{"compound": "β-Si3N4", "space_group": "P63/m", "system": "In substituting for Si, 1 in 12", "method": "r2SCAN", "lattice constant a [Å]": 7.727, "lattice constant c [Å]": 2.954, "mean distance from the doped site to its 4 nearest neighbours [Å]": 2.020, "change in volume per atom [%]": 4.984}
{"compound": "(0001)-oriented AlTaSi surface", "space_group": "P3₂12, No. 153", "system": "6.7 Å film", "method": "MS-B86bl", "density of states within about 0.2 eV of the Fermi level [states/eV per atom]": 0.647}
{"compound": "(100)-oriented Al₂AuZr surface", "space_group": "Cmcm, No. 63", "system": "10.2 Å film", "method": "rMS-RPBEl", "work function [eV]": 4.22}
{"compound": "delafossite silver indium oxide", "space_group": "R3̄m, No. 166", "system": "Zn_In, 1 in 7", "observed": "undoped AgInO2 (3-layer polytype, R-3m): band gap = 2.05 eV (powder, diffuse reflectance)", "method": "HSE06", "remark": "doubtful: the k-mesh, or the interpolation on it, may be too coarse", "calculated widest gap near the Fermi level [eV]": 1.472}
{"compound": "Bi2O2Te", "space_group": "I4/mmm", "system": "Cu substituting for Bi, 1 in 10", "method": "PBEsol", "density of states within about 0.4 eV of the Fermi level [states/eV per atom]": 0.213, "spin polarisation near the Fermi level [%]": -13.24, "net spin moment of the cell [μB]": 0.955, "largest spin moment on one atom [μB]": 0.521}
{"compound": "Zr₄ScSe₈", "space_group": "R3̄m, No. 166", "system": "neutral Arᵢ, 26-atom cell, from the pure elements", "method": "PBEsol", "formation energy [eV]": 2.70}
{"compound": "(100)-oriented LaMgNO surface", "space_group": "Pca2₁, No. 29", "system": "8.5 Å film", "method": "PBEsol", "ionization energy [eV]": 3.57}
{"compound": "magnesium sulfide", "space_group": "P4₂/mnm, No. 136", "method": "HSE06", "calculated band gap [eV]": 4.52}
{"compound": "Na4Lu4SeS7", "space_group": "R3m", "method": "HSEsol", "remark": "doubtful: it includes the strain energy of another functional's geometry", "energy of mixing from NaLuSe2 and NaLuS2 in the R-3m structure [meV/atom]": 3.723}
{"compound": "(101̄1)-oriented Ni₆VGe₆ surface", "space_group": "P6/mmm, No. 191", "system": "3.8 Å film", "method": "PBEsol", "surface energy [J/m2]": 1.51}
{"compound": "PbN3Cl", "space_group": "P21/m", "method": "DD-RSH-CAM", "calculated widest gap near the Fermi level [eV]": 4.542, "calculated gap between filled and empty levels [eV]": 4.542}
{"compound": "Sn₃Rh₄Y₂Mg₂Si", "space_group": "Cm, No. 8", "method": "r2SCAN", "formation energy [eV/atom]": -0.77}
{"compound": "Ga₂AlInP₃Sb", "space_group": "Pm, No. 6", "method": "HSE06", "volume [Å³/atom]": 23.7}
{"compound": "Fe₂VNb", "space_group": "P4/mmm, No. 123", "system": "W_V, 1 in 8", "method": "r2SCAN", "remark": "doubtful", "lattice constant a [Å]": 2.976, "lattice constant c [Å]": 6.206, "mean distance from the doped site to its 8 nearest neighbours [Å]": 2.557, "change in volume per atom [%]": 0.469}
{"compound": "Li2MnBr4", "space_group": "Cmmm", "system": "Cl substituting for Br (5-fold site), 1 in 16", "method": "r2SCAN", "lattice constant a [Å]": 7.740, "lattice constant b [Å]": 11.04, "lattice constant c [Å]": 3.857, "mean distance from the doped site to its 5 nearest neighbours [Å]": 2.631, "change in volume per atom [%]": -1.121}
{"compound": "MnLiPO₅", "space_group": "P1̄, No. 2", "system": "neutral V_Mn (site 2 of 2), 32-atom cell", "method": "r2SCAN", "remark": "doubtful", "largest spin moment on one atom [μB]": 2.505}
{"compound": "Cu2MnZrS4", "space_group": "Fmm2", "method": "PBEsol", "largest spin moment on one atom [μB]": 3.900}
{"compound": "Co5GaAl4", "space_group": "P4/mmm", "system": "(110) surface, 6.0 Å film", "method": "LDA", "remark": "doubtful: it includes the strain energy of another functional's geometry", "surface energy [J/m2]": 2.44}
{"compound": "Bi₂Ca₂RbCs", "space_group": "P4mm, No. 99", "method": "PBEsol", "shear modulus (Hill average) [GPa]": 8.67, "Young's modulus (Hill average) [GPa]": 22.24, "elastic constant C11 [GPa]": 34.77, "elastic constant C12 [GPa]": 5.29, "elastic constant C13 [GPa]": 11.87, "elastic constant C33 [GPa]": 26.34}
{"compound": "orthorhombic barium disilicide", "system": "Ti_Ba (9-fold site), 1 in 8", "method": "r2SCAN+D3(BJ)", "net spin moment of the cell [μB]": 2, "largest spin moment on one atom [μB]": 1.609}
{"compound": "GaZr₃Hf₃Sb₂", "space_group": "P6̄2m, No. 189", "method": "rev-vdW-DF2", "remark": "doubtful: it includes the strain energy of another functional's geometry", "formation energy [eV/atom]": -0.61}
{"compound": "VMoSe₄", "space_group": "Pmma, No. 51", "method": "LDA", "density of states within about 0.4 eV of the Fermi level [states/eV per atom]": 0.630, "largest spin moment on one atom [μB]": 0.000}
{"compound": "AgRbF₂", "space_group": "R3̄m, No. 166", "method": "PBEsol+D3", "hole mass (harmonic mean over directions) [m_e]": 4.233}
{"compound": "Sc₇Y₇Te₂Se₁₂", "space_group": "P1, No. 1", "system": "close pair", "method": "r2SCAN", "remark": "doubtful: the cell, or its vacuum, may be too small for this result", "interaction energy of the pair (negative for attraction) [eV]": -0.039}